With PET-OMAD-S (machine-learned potential), we obtain for chalcopyrite silver aluminum ditelluride a volume of 30.0 Å³/atom. Experimentally, it has a volume of 29.31 Å³/atom (diffraction). With PBE+D3(BJ), we obtain for CdHgTe2 [R3m] a volume of 34.7 Å³/atom. With PBE+D3(BJ), we obtain for orthorhombic tungsten(IV) telluride (-2% uniaxial deformation along [010]) a volume of 24.6 Å³/atom. With PBE+U, we obtain for HgS2Zn [P3m1] (ε_biax = -2.4% in the (0001) plane) a volume of 22.7 Å³/atom. With PBE, we obtain for BN2Sc [P4/mmm] a volume of 9.4 Å³/atom. With PBE, we obtain for Al3CoPt2Ta3 [P-62c] a volume of 15.7 Å³/atom. With PET-OMat-S (machine-learned potential), we obtain for AgAs2BaFe [F222] a volume of 23.3 Å³/atom. With r²SCAN+rVV10, we obtain for magnesium hafnate (MgHfO3) [R3c] a volume of 11.3 Å³/atom.